Computed values

With HSE06 hybrid DFT, we obtain for NaBrF2 in R-3m (-3.6% isotropic strain within the (0001) plane) a calculated smallest direct gap of 2.966 eV, a median energy of the optical transitions of 11.06 eV, an energy relative to the unstrained cell of 7.781 meV/atom and a mean in-plane stress, positive in tension of -1.796 GPa.
Calculations on CdGeZn2O4 in P2/m with HSE06 hybrid DFT yield a calculated smallest direct gap of 2.567 eV and a median energy of the optical transitions of 6.269 eV.
Calculations on chalcopyrite zinc germanium diphosphide in I-42d with r2SCAN0 yield a calculated smallest direct gap of 2.861 eV. When ZnGeP2 (I-42d) is measured, the smallest direct gap is 2.37 eV (chalcopyrite, 298 K).
With HSE06 hybrid DFT, we obtain for indium(II) sulfide (InS) in Pnnm a calculated smallest direct gap of 2.548 eV. Experiment gives it a smallest direct gap of 2.58 eV (orthorhombic, single crystal, 10 K, optical absorption).
With HSE06 hybrid DFT, we obtain for Ga3AlNP3 in Amm2 a calculated smallest direct gap of 0.246 eV.
With r2SCAN+rVV10, we obtain for C3H5F5NNb in Pna21 a calculated smallest direct gap of 5.101 eV.
Calculations on In2S3 in R-3c with r2SCANh yield a calculated smallest direct gap of 1.861 eV. As measured, In2S3 (β, I41/amd) has a smallest direct gap of 2.0 eV (300 K, optical).
Calculations on PdSiS4 in P2/m with HSE06+D3(BJ) yield a calculated smallest direct gap of 1.386 eV.
With HSEsol, we obtain for HfPt2S2Se4 in P3m1 a calculated smallest direct gap of 1.442 eV.
Calculations on PoSbBr in P3m1 with HSE06+D3(BJ) yield a calculated smallest direct gap of 0.513 eV and a hole mass (harmonic mean over directions) of 0.139 m_e.
With HSE06 hybrid DFT, we obtain for Ag3NO3Se in R3c a calculated smallest direct gap of 1.990 eV.
Calculations on MgTe in F-43m (+1% biaxial strain in the (110) plane) with HSE06@PBE yield a calculated smallest direct gap of 3.113 eV. Experimentally, unstrained MgTe (zincblende, F-43m) has a band gap of 3.4 eV (direct, low temperature).
Calculations on AgLaSe2 (silver lanthanum selenide) in R-3m with WC yield a calculated smallest direct gap of 1.921 eV.
Calculations on Ruddlesden-Popper Ba2ZrO4 in I4/mmm with HSE06 hybrid DFT yield a calculated smallest direct gap of 4.817 eV and a median energy of the optical transitions of 10.36 eV.
Calculations on RbIn2TlSe4 in P-6m2 with r2SCAN meta-GGA yield a calculated smallest direct gap of 1.441 eV.
Calculations on C10H6Te2 in P-1 (external pressure of 0.5 GPa) with r2SCAN+D3(BJ)-ATM yield a calculated smallest direct gap of 2.150 eV.
With DD-PBE0, we obtain for CaSnSeO6 in P312 a calculated smallest direct gap of 5.305 eV.
With HSE06 hybrid DFT, we obtain for Li4Nb4SO7 in Cm (+0.75% biaxial strain in the (001) plane) a calculated smallest direct gap of 2.253 eV.
With DD-RSH-CAM, we obtain for tetrafluorobenzene (C6H2F4) in P2_1/c (external pressure of 8 GPa) a calculated smallest direct gap of 7.085 eV.
With optB88-vdW, we obtain for ordered Al0.25In0.75Br3 in C2 (+2.4% isotropic strain within the (100) plane) a calculated smallest direct gap of 2.549 eV.
Calculations on Na2PdO3 (sodium palladium oxide) in C2/m with LDA+U yield a calculated smallest direct gap of 1.311 eV.
Calculations on wurtzite zinc telluride in P6_3mc with GW (G0W0@PBE) yield a calculated smallest direct gap of 2.276 eV. In experiments on ZnTe (P63mc), the band gap is 2.3 eV (nanostructure, micro-photoluminescence of single nanowires at room temperature).
With HSE06+D3, we obtain for carbon bisulfide (CS2) in Pnma a calculated smallest direct gap of 4.326 eV.
With LDA+U, we obtain for RTP (RbTiPO5) (external pressure of 5 GPa) a calculated smallest direct gap of 3.727 eV. Experimentally, RbTiPO5 (Pna21) at ambient pressure has an optical gap of 3.44 eV (along a, polarized transmission).
With HISS, we obtain for potassium hexafluorophosphate (KPF6) in R-3 (sheared by +5.4% between the [0001] and [11-20] axes) a calculated smallest direct gap of 11.42 eV and a hole mass (harmonic mean over directions) of 6.110 m_e.
Calculations on Cs4CdIn2Cl12 (cesium cadmium indium chloride) in R-3m (at the lattice parameters of Cs4CdBi2Cl12) with B3LYP yield a calculated smallest direct gap of 3.340 eV.
With GW (G0W0@PBE), we obtain for Ca2AsI in P3m1 (sheared by +3.38% between the [0001] and [1-100] axes) a calculated smallest direct gap of 2.958 eV.
With HSE06 hybrid DFT, we obtain for Ca2LaAgS4 in P2/m a calculated smallest direct gap of 2.416 eV.
With DFT-LDA, we obtain for C14H18Br2At2N2 in P-1 a calculated smallest direct gap of 2.297 eV.
With HSE06 hybrid DFT, we obtain for Sb2O2Se in Immm (remark: doubtful) a calculated smallest direct gap of 0.878 eV.
Calculations on C6H4Br2O2S in Pc (-2% isotropic strain within the (001) plane) with r2SCAN+D3(BJ)-ATM yield a calculated smallest direct gap of 3.262 eV.
Calculations on CCl3F3Si in C2/m (at 3 GPa) with DSH yield a calculated smallest direct gap of 10.21 eV.